At the r2SCAN+rVV10 level, NbMo₃O₈ [P1] shows a highest magnetic moment on any atom of 0.30 μB, a magnetisation μ0M of 0.00 T, a magnitude of the spin polarisation of the Fermi-level density of states of 0.00 % and an energy gain of the FM state over the most stable alternative spin configuration of -9 meV per magnetic atom.
According to r2SCANh, Ca₂PbSn(SO₄)₆ [R3] has a volume of 15 Å³/atom.
According to r²SCAN, Ba4Mo3S7 [Fm-3m] has a magnetic moment per atom of 0.0 μB per atom.
According to HSE06, Ba2AlTaO6 [Fm-3m] has a computed direct band gap of 5.17 eV and a computed E_gap with SO coupling of 5.07 eV.
According to r²SCAN, Ca₄NbO₄ [I4/mmm] has a ΔEf of -2.8 eV per atom.
According to HSE06, KVO₃ [Cm] has a computed direct band gap of 3.21 eV. As measured, KVO3 (Pbcm) has a band gap of 3.1 eV (powder, 295 K, diffuse reflectance).
At the r2SCAN+rVV10 level, NaBNH₅ [Pbca] shows a B0 of 16 GPa.
According to r²SCAN, NiPtSi(210) surface [Pnma] (treated as non-magnetic) has a work function of 5.1 eV.